DFT results

formula, space group, functional, remark, result, experiment
BaMg₂Sb₂, "P3̄m1, #164", r2SCAN and r2SCAN+rVV10, -, electronic permittivity 8.78; ionic permittivity 5.50; refractive index 2.96; birefringence 0.020; reflectance below the gap 0.245; electronic polarisability 27.7 Å³ per formula unit, -
Tl₂Nb₆VCl₁₈, "R3̄, #148", HSE06 hybrid DFT, -, electronic permittivity 5.05; refractive index 2.25; birefringence 0.050; reflectance below the gap 0.148; electronic polarisability 85.0 Å³ per formula unit, -
Gd₄Zr₃O₁₂, "P1̄, #2", DFT (PBEsol), -, electronic permittivity 4.85; ionic permittivity 15.9; refractive index 2.20; birefringence 0.054; reflectance below the gap 0.141; electronic polarisability 34.2 Å³ per formula unit, -
La₃YTi₄O₁₄, "R3̄m, #166", HSE06 hybrid DFT, -, electronic permittivity 5.00; refractive index 2.24; birefringence 0.001; reflectance below the gap 0.146; electronic polarisability 37.8 Å³ per formula unit, -
barium hexafluoroplumbate, "R3̄, #148", r2SCAN meta-GGA, -, electronic permittivity 2.58; ionic permittivity 7.06; refractive index 1.61; birefringence 0.057; reflectance below the gap 0.054; electronic polarisability 9.94 Å³ per formula unit, -
NaCN2H, Pbcm, HSE06 hybrid DFT, -, electronic permittivity 2.45; refractive index 1.57; birefringence 0.296; reflectance below the gap 0.049; electronic polarisability 4.50 Å³ per formula unit, -
Sr₄Nb₂O₉, "P6₃/m, #176", r2SCAN meta-GGA, -, electronic permittivity 3.55; ionic permittivity 14.0; refractive index 1.89; birefringence 0.105; reflectance below the gap 0.094; electronic polarisability 25.8 Å³ per formula unit, -
AgNi2RuO6, R3, HSE06 hybrid DFT, -, electronic permittivity 17.7; refractive index 4.21; birefringence 0.037; reflectance below the gap 0.380; electronic polarisability 21.6 Å³ per formula unit, -
Nd₂AlO₃N, "I4mm, #107", HSE06 hybrid DFT, -, electronic permittivity 5.11; refractive index 2.26; birefringence 0.022; reflectance below the gap 0.149; electronic polarisability 11.9 Å³ per formula unit, -
SrLa₂Te₄, "I4̄2d, #122", r2SCAN and r2SCAN+rVV10, -, electronic permittivity 9.28; ionic permittivity 9.89; refractive index 3.05; birefringence 0.025; reflectance below the gap 0.256; electronic polarisability 40.5 Å³ per formula unit, -
NaMnZr₂F₁₁, "C2/m, #12", r2SCAN+U and HSE06, has imaginary modes, electronic permittivity 2.11; refractive index 1.45; birefringence 0.014; reflectance below the gap 0.034; electronic polarisability 14.3 Å³ per formula unit; highest polar longitudinal frequency 671 cm-1, -
lithium cobalt fluorosulfate, "P1̄, #2", r2SCAN+U and HSE06, -, electronic permittivity 2.55; ionic permittivity 4.00; refractive index 1.60; birefringence 0.039; reflectance below the gap 0.053; electronic polarisability 7.20 Å³ per formula unit, -
double perovskite Sr₂CoTeO₆, -, HSE06 hybrid DFT, -, electronic permittivity 3.78; refractive index 1.95; birefringence 0.007; reflectance below the gap 0.103; electronic polarisability 14.5 Å³ per formula unit, -
antifluorite rubidium telluride, -, r2SCAN and r2SCAN+rVV10, -, electronic permittivity 3.21; ionic permittivity 2.11; refractive index 1.79; birefringence 0.000; reflectance below the gap 0.081; electronic polarisability 15.4 Å³ per formula unit, -
cesium hexachlororuthenate, "Fm3̄m, #225", HSE06 hybrid DFT, -, electronic permittivity 3.22; refractive index 1.80; birefringence 0.000; reflectance below the gap 0.081; electronic polarisability 26.3 Å³ per formula unit, -
hexagonal Gd2O3, P-3m1, HSE06 hybrid DFT, -, electronic permittivity 4.13; refractive index 2.03; birefringence 0.042; reflectance below the gap 0.116; electronic polarisability 8.65 Å³ per formula unit, "Gd2O3 (Ia-3): electronic permittivity = 4.41 (square of refractive index); Gd2O3 (cubic, Ia-3): refractive index = 1.96 (single crystal, at 589 nm, 298 K)"
Zn₂NiTeO₆, "C2/c, #15", HSE06 hybrid DFT, -, electronic permittivity 4.06; refractive index 2.02; birefringence 0.074; reflectance below the gap 0.113; electronic polarisability 13.1 Å³ per formula unit, -
MnIn₂Zr₂S₆, "C2/m, #12", HSE06 hybrid DFT, -, electronic permittivity 8.58; refractive index 2.93; birefringence 0.202; reflectance below the gap 0.241; electronic polarisability 45.4 Å³ per formula unit, -
magnesium pyroborate, "P2₁/c, #14", HSE06 hybrid DFT, -, electronic permittivity 2.64; refractive index 1.63; birefringence 0.065; reflectance below the gap 0.057; electronic polarisability 7.21 Å³ per formula unit, "refractive index = 1.639 (suanite, at 589 nm, biaxial crystal)"
Ga₂GeO₅, "Pnnm, #58", HSE06 hybrid DFT, -, electronic permittivity 3.14; refractive index 1.77; birefringence 0.016; reflectance below the gap 0.077; electronic polarisability 9.76 Å³ per formula unit, -
NaSr3SbO6, R-3c, r2SCAN meta-GGA, -, electronic permittivity 3.38; ionic permittivity 8.50; refractive index 1.84; birefringence 0.030; reflectance below the gap 0.087; electronic polarisability 16.9 Å³ per formula unit, -
Fe₂WO₆, "Pbcn, #60", HSE06 hybrid DFT, -, electronic permittivity 6.13; refractive index 2.48; birefringence 0.112; reflectance below the gap 0.180; electronic polarisability 14.4 Å³ per formula unit, -
bismuth iodide, "P3̄1m, #162", r2SCAN and r2SCAN+rVV10, -, electronic permittivity 6.09; ionic permittivity 7.34; refractive index 2.47; birefringence 0.335; reflectance below the gap 0.179; electronic polarisability 25.8 Å³ per formula unit, "BiI3 (R-3): electronic permittivity = 7.1 (in the basal plane), refractive index = 3.13 (single crystal, at 1000 nm), size of the birefringence = 0.22 (single crystal, at 1200 nm, 295 K, uniaxial negative)"
Ba₃In₄O₉, "R32, #155", HSE06 hybrid DFT, -, electronic permittivity 4.06; refractive index 2.01; birefringence 0.042; reflectance below the gap 0.113; electronic polarisability 29.7 Å³ per formula unit, -